Computed values

| crystal | symmetry | system | theory | remark | result | measured |
|---|---|---|---|---|---|---|
| MgHgSi2As4 | I-4, no. 82 | substitutional Li on the Mg site | a hydrogen-like model (on r2SCAN's band mass) | a hydrogen-like estimate | acceptor energy level EA measured from the top of the valence band 0.03 eV; energy separation between the deepest defect level and the nearest band edge 0.03 eV | - |
| CdSnAsP | I212121, no. 24 | Li in an interstitial position | the study of a defect (r2SCAN+rVV10, against HSE06's band edges) | - | E_form (mid-gap Fermi level, growth conditions favoring the defect) 0.15 eV; interstitial formation energy at mid-gap (elemental reference) -1.03 eV | - |
| CaLaScSi2 | P4/mbm | - | r²SCAN | - | shear modulus G 49 GPa; Young's modulus (Y) 117 GPa | - |
| Cs15SrTa8I48 | C2, no. 5 | - | r2SCAN+rVV10 | - | shear modulus G 6 GPa; Young's modulus (Y) 17 GPa | - |
| Zr4Cu2In5 | C2/m, no. 12 | (100) surface | r²SCAN | - | E_vac − EF 4.30 eV | - |
| Li3Zn2SbO6 | C2/m, no. 12 | - | a hybrid's calculation of manganese's light (HSE06 ΔSCF on r2SCAN+U's structure, scaled to measurement) | - | Mn²⁺ photoluminescence (PL) energy 1.438 eV | - |
| Ta6ReAu | Pm-3, no. 200 | (312) surface | r2SCAN+rVV10 | - | E_surf 3.29 J/m2 | - |
| CaTa2O6 | Pm-3, no. 200 | (100) surface, atoms: as cut | r2SCAN+rVV10 | - | semi-local DFT ionization potential (IP) 6.74 eV; semilocal electron affinity χ = E_vac − EC 3.72 eV | - |
| CaGeO3 wollastonite | - | - | HSE06 | - | calculated Eg^dir 5.56 eV; calculated Eg (with SOC) 5.43 eV; mass per unit volume 3.66 g/cm3; decomposition energy (negative if stable) -14 meV atom⁻¹ | density 3.75 g/cm³ (wollastonite type) |
| MgHf2Ni9 | R-3m, no. 166 | (02-21) surface | r²SCAN | - | E_vac − EF 4.35 eV | - |
| SiSe | Pnma, no. 62 | - | r2SCAN+rVV10 | - | bulk modulus 22 GPa | - |
| B2 PrMg | - | - | r²SCAN | - | formation energy per atom -0.13 eV/atom | formation enthalpy -34.3 kJ/mol, or -0.178 eV/atom |
| BaV3O8 | P21/m | - | r2SCAN+U+rVV10 | - | bulk modulus 77 GPa | - |
| AgMgGaTe3 | Cm, no. 8 | neutral Ag vacancy | r²SCAN | - | net moment change per monovacancy (ΔM_vac) 0.00 Bohr magnetons | - |
| ErCoGa | Pnma | (101) surface | r²SCAN | on (101), N next to Er, H to Co and Er | DFT-r2SCAN reaction barrier for NH3 dissociation from the adsorbed molecular precursor 0.74 eV; energy of dissociatively adsorbed NH3 with adjacent fragments, using the r²SCAN functional -1.85 eV; ETS for NH3 dissociation in r2SCAN -0.327 eV | - |
| Mg3ZrCu8 | P3m1, no. 156 | pH: 7 | a Pourbaix diagram (r2SCAN, with tabulated energies of ions and oxides) | - | Pourbaix decomposition energy at pH 7 and 1.23 V 3.33 eV/atom; atomic fraction lost to dissolution or gas evolution at pH 7 and 1.23 V (excluding O and H) 25 %; volume ratio of oxygen-containing solid products to the parent phase at pH 7 and 1.23 V 1.2 | - |
| Hf3B3C | Cmcm | - | r²SCAN | - | mass per unit volume 11.90 g/cm3; decomposition energy (negative if stable) 38 meV atom⁻¹; atomisation energy per atom 7.45 eV/atom; DOS(EF) 0.25 per eV per atom | - |
| bcc Ba | - | (110) surface | r²SCAN | - | E_surf 0.34 J/m2 | - |
| Sc3Ni6Zn2 | Im-3m | - | r2SCAN+rVV10 | - | bulk modulus 129 GPa | - |
| Mn6Ga29 | P-1, no. 2 | - | r²SCAN | - | mean atomic volume 16.6 Å^3/atom | - |
| Mg2ZrN2 | P-3m1, no. 164 | - | r2SCAN+rVV10 | - | interlayer sliding barrier 6.26 meV/Å²; sliding barrier ΔE_slide (larger value if there are two inequivalent gaps) 6.26 meV/Å² | - |
| ZnGeO3 ilmenite | - | - | PBE0 | - | calculated E_gap 5.17 eV | - |
| Ba3ZnO4 | Pnma, no. 62 | - | r²SCAN | - | bulk modulus 69 GPa | - |
| EuGe2-type CaSi2 | - | (01-11) surface | the study of adsorption in BEEF-vdW (on RPBE's structures) | - | σ_BEEF-vdW(ΔE_ads(O)) 0.42 eV; σ(E_ads) of OOH from the BEEF-vdW ensemble 0.48 eV; BEEF-vdW error estimate for the adsorption energy of O relative to that of OOH 0.27 eV | - |